compound; space group; system; measured; functional; remark; result
Ti3TaC; C2/m; neutral Ta vacancy, 30-atom cell, from the pure elements; -; MS1; doubtful: it includes the strain energy of another functional's geometry; formation energy 2.43 eV
orthorhombic Ta₃Mo; Pmma, No. 51; (100) surface, 11.5 Å film; -; r2SCAN+SOC; doubtful: it includes the strain energy of another functional's geometry; surface energy 2.73 J/m²
orthorhombic Ga₄SnSb₂Te; Fmm2, No. 42; -; -; r2SCAN; -; formation energy -0.19 eV per atom
CuAl2-type FeGe₂; -; -; ordered moment = 1.2 μB (tetragonal Al2Cu type, for Fe); HSE06; -; "density of states within about 0.4 eV of the Fermi level 0.216 states/eV per atom; spin polarisation near the Fermi level 25.53 %; largest spin moment on one atom 2.418 μB"